DFT results

When the silver cadmium iodide AgCdI3 [#148] (ion: Mn2+) is calculated with a hybrid's calculation of manganese's light (HSE06 ΔSCF on r²SCAN+U's structure, scaled to measurement), the Eem(Mn²⁺) is 1.89 eV.

We ran HSE on the lutetium tungsten oxide LuWO5 [#15] and found that its volume per atom is 19.4 Å^3/atom.

We ran r²SCAN on Ba2Ru2Cu4As3P2 [#139] and found that its total magnetic moment per atom is 0.00 μB per atom.

When CaHf3N4 [P63/mmc] is calculated with r²SCAN, the density ρ is 10.72 g/cm³, the energy above the lowest-energy combination of other phases is -8 meV per atom, the energy of cohesion is 6.92 eV atom⁻¹ and the DOS at the Fermi level is 0.10 per eV per atom.

We ran r²SCAN on Sr2La2Sc6Ru2Sn4N [#123] and found that its volume per atom is 24.8 Å^3/atom.

We ran r²SCAN on the (1-10) surface plane of ordered TlMg6Zn6Te6.5Se6.5 [#1] and found that its surface energy σ is 0.47 J m⁻².

We ran r²SCAN on CaFe2Al8Si2 [Cmcm] and found that its formation energy is -0.23 eV atom⁻¹.

When the neutral O vacancy in Lu3Al5O12 garnet (μ_O at the O-rich limit) is calculated with HSE, the defect formation energy is 6.59 eV.

When CsCl-type LaIn is calculated with r²SCAN, the density ρ is 6.80 g/cm³, the energy of cohesion is 3.81 eV atom⁻¹ and the DOS at the Fermi level is 0.423 per eV per atom.

When the (001) surface plane of Na2CuIn3Hf3S12 [#2] (slab: large) is calculated with the study of adsorption in HSE06 (starting from r²SCAN+rVV10's structures), the CO adsorption energy (HSE06) is -0.86 eV.

As measured, K2Mo3O10 (C2/c) has a volume of 16.02 Å³/atom (diffraction). We ran r²SCAN on K2Mo3O10 [Pnma] and found that its volume per atom is 15.0 Å^3/atom.

We ran r²SCAN on the (010) surface of Sn2SiSe4 [Pnma] and found that its surface energy σ is 0.12 J m⁻².

We ran r²SCAN on NaCa14Ru(O2)16 [#44] (remark: the magnetic order is undecided) and found that its site magnetic moment (max.) is 1.57 μ_B, its magnetization is 0.06 T and its lowest energy among non-FM spin configurations, referenced to FM is 0.0 meV per magnetic atom.

We ran r²SCAN on the (101) surface plane of lithium iron oxide LiFeO2 [#62] and found that its surface energy σ is 1.05 J m⁻².

We ran r²SCAN+rVV10 on chalcopyrite BeGeAs2 and found that its computed VBM–CBM gap is 0.88 eV.

We ran the study of a molecule's splitting in DFT (r²SCAN, on a path from the gas that only a learned potential relaxed) on the (010) surface plane of Ba3O2Te [#71] (remark: on (010)) and found that its energy barrier for dissociating gaseous H2 on the surface (r²SCAN) is 0 eV.

When NiCu6Zn8 intermetallic [#164] is calculated with r²SCAN, the modulus of rigidity (G) is 35 GPa and the Young's modulus E is 97 GPa.

We ran r²SCAN+rVV10 on LiTa4C14S8 [#143] and found that its density ρ is 5.15 g/cm³, its energy above the lowest-energy combination of other phases is 29 meV per atom, its energy of cohesion is 6.81 eV atom⁻¹ and its DOS at the Fermi level is 0.17 per eV per atom.

When Al3AsS3 [#25] is calculated with r²SCAN+rVV10, the volume per atom is 22.1 Å^3/atom.

When the calcium tin telluride CaSnTe2 [#166] is calculated with r²SCAN+rVV10, the density ρ is 5.29 g/cm³, the energy above the lowest-energy combination of other phases is 51 meV per atom and the energy of cohesion is 3.70 eV atom⁻¹.

We ran r²SCAN on the tantalum cobalt nickel germanide Ta3Co10Ni2Ge [#69] (remark: the magnetic order is undecided) and found that its total magnetic moment per atom is 0.43 μB per atom.

We ran r²SCAN on the (310) surface plane of Y3Pd5 intermetallic [#63] and found that its WF is 3.50 eV.

When the mercury tungsten oxide HgWO4 [#14] is calculated with r²SCAN+rVV10, the computed VBM–CBM gap is 2.66 eV.

We ran r²SCAN+rVV10 on the rhodium gallium arsenide Rh2GaAs [#4] and found that its modulus of rigidity (G) is 53 GPa and its Young's modulus E is 138 GPa.